Compound, Space group, System, Method, Remark, Volume [A^3/atom], measured
MgCuPdAu, "Pmmm, #47", -, rMS-RPBEl, -, 15, -
CaMgSeS, "Amm2, #38", -2.4% uniaxial strain along [010], DFT (r2SCAN), -, 24, -
NiRu3Cu8, "P-3m1, #164", -, HSEsol, -, 12, -
Ga2Al3N3P2, "R3m, #160", at 7.5 GPa, r2SCAN+SOC, -, 13, -
TiPt5, "Cmmm, #65", -, BEEF-vdW, -, 16, -
Hf4N, Pm-3m, -1.5% uniaxial strain along [001], HSE03, -, 18, -
Mn2Fe3, Fmmm, -, hybrid DFT (HSE06), doubtful: it relaxed to a cell whose proportions differ from the given one's by over 8%, 15, -
GaAlBP3, P3m1, +0.75% biaxial strain in the (0001) plane, rSCAN, -, 18, -
fcc Al, -, -, r2SCAN+SOC, -, 16, volume = 16.60 Å³/atom (diffraction)
CuBC4N4, "P-43m, #215", -, SevenNet-0 (machine-learned potential), -, 16, -
MgCdPbZnSe4, "I-4, #82", -1% uniaxial strain along [110], DFT-PBEsol, -, 28, -
Cd3Mg2SeTe4, R3m, -, PET-OMat-S (machine-learned potential), -, 34, -